First-principles data

ordered Ge₀.₅Sn₂.₅N₄ (Pm, no. 6), +3% biaxial strain in the (001) plane, other dimensions held
functional: PBE
⟨dNN⟩: 2.026 Å
shortest bond length from Ge to its first coordination sphere: 1.880 Å
longest Ge–neighbour distance in the first coordination sphere: 2.012 Å

tetragonal SrC2 (I4/mmm)
functional: MACE-MPA-0 (machine-learned potential)
C44: 1.82 GPa
Poisson's ratio (Voigt–Reuss–Hill average): 0.363

ferruccite (NaBF₄) (Cmcm, no. 63)
functional: r2SCAN
average electron effective mass: 0.63 m₀

W2Re (Fmmm), +1% biaxial strain in the (001) plane
functional: PBEsol
volume: 15.5 Å^3/atom

rock-salt NaBr, at 3 GPa
functional: PBE
volume: 24.7 Å^3/atom
experiment: NaBr (Fm-3m) at ambient pressure: volume 26.64 Å³/atom (diffraction)

fluorite-type PtIn₂
functional: PBE
density of states within about 0.2 eV of the Fermi energy: 0.402 states/eV per atom
average vF: 11.01 10⁵ m/s
G_Hill: 26.41 GPa
Hill-averaged Young's modulus: 72.02 GPa
C11: 120.6 GPa
C12: 71.69 GPa

PtTe₂, two-dimensional crystal
functional: HSEsol
conduction band minimum below the vacuum level: 4.08 eV

In4Te2SeS, sheet
functional: HSE06
remark: doubtful: differences from other cells or methods may come from unequal k-meshes, smearings or other settings
calculated direct band gap: 2.392 eV

ordered Cd₀.₂₅Zn₀.₇₅O (P3m1, no. 156), +1.5% biaxial strain in the (0001) plane
functional: HSE06@PBE
calculated direct band gap: 1.744 eV
experiment: Cd0.25Zn0.75O (alloy, P63mc): band gap 2.46 eV (film, near-band-edge luminescence)

ZrSiO₄ (F4̄3m, no. 216)
functional: GW (G0W0@PBE)
calculated direct band gap: 6.900 eV

In₅AlN₆ (P3m1, no. 156), +0.75% biaxial strain in the (0001) plane
functional: PBEsol+D3
remark: doubtful: the gap is so narrow that the bands may be crossed or inverted
calculated direct band gap: 0.112 eV

MgAgAs-type LuNiSb
functional: PBEsol
bulk elastic modulus: 109 GPa

AlCu (P6̄m2, no. 187)
functional: PBEsol
density of states within about 0.2 eV of the Fermi energy: 0.237 states/eV per atom
average vF: 8.509 10⁵ m/s

AlVO₄ (Cmmm, no. 65)
functional: rSCAN
volume: 9.2 Å^3/atom

SrAl₂ZrO₆ (R32, no. 155)
functional: PBEsol
remark: doubtful
reciprocal of the direction-averaged inverse hole effective mass: 1.938 m₀

VCuBr₂F (P2/m, no. 10)
functional: PET-OMat-S (machine-learned potential)
volume: 21.5 Å^3/atom

half-Heusler ZrPdSn
functional: PBEsol
G_Hill: 61.73 GPa
Hill-averaged Young's modulus: 160.3 GPa
C11: 202.7 GPa
C12: 97.28 GPa
C44: 68.61 GPa

ordered In₀.₇₅Ga₀.₂₅S (I4̄2m, no. 121)
functional: PBEsol
volume: 23.2 Å^3/atom

Ba₂YTaO₆ (Fm3̄m, no. 225), -2% uniaxial strain along [110]
functional: PET-OMat-S (machine-learned potential)
elastic strain energy: 3.751 meV atom⁻¹
uniaxial normal stress (compression negative): -3.903 GPa

ordered Sc₀.₅In₀.₅N (R3̄m, no. 166), -1% biaxial strain in the (0001) plane
functional: MACE-MPA-0 (machine-learned potential)
lowest q = 0 optical phonon frequency ν_opt (minus sign if imaginary): 101.8 1/cm

GaBAsSb (R3m, no. 160)
functional: revTPSS
average vF: 9.287 10⁵ m/s

Zn₂In₂O₅, two-dimensional crystal
functional: RPBE
IP: 7.96 eV

AuCu2Sn3 (P-3m1)
functional: LAK
volume: 21.5 Å^3/atom

Sr₂HfTiO₆ (Amm2, no. 38)
functional: r2SCAN
remark: doubtful
reciprocal of the direction-averaged inverse hole effective mass: 1.403 m₀

ordered AlSe₀.₅S₀.₅ (R3m, no. 160)
functional: LDA
average electron effective mass: 0.43 m₀

cassiterite (SnO₂)
functional: WC
remark: doubtful: the gap is so narrow that the bands may be inverted
reciprocal of the direction-averaged inverse hole effective mass: 1.455 m₀

TiV₄Mo (F4̄3m, no. 216)
functional: PBEsol
volume: 14.0 Å^3/atom

ordered NiSi₀.₂₅Ge₀.₇₅ (Pm, no. 6)
functional: r2SCAN
heat of formation: -0.32 eV/atom

ordered ZnS₀.₈Te₀.₂ (I4̄m2, no. 119), -1.5% biaxial strain in the (001) plane
functional: Stillinger-Weber (force field)
volume: 21.5 Å^3/atom

NiFe₂ (Fm3̄m, no. 225)
functional: vdW-DF-C09
volume: 13.1 Å^3/atom

AgInCr₄Se₈ (F4̄3m, no. 216), -0.75% biaxial strain in the (111) plane
functional: PBEsol
density of states within about 0.4 eV of the Fermi energy: 0.122 states/eV per atom
degree of spin polarisation around EF: 50.06 %
maximum local spin moment: 2.768 Bohr magnetons
elastic strain energy: 0.956 meV atom⁻¹
average in-plane stress (tensile positive): -0.930 GPa

ordered Sn₀.₂₅Ge₀.₇₅ (R3m, no. 160), +1% uniaxial strain along [0001]
functional: PBE
volume: 27.4 Å^3/atom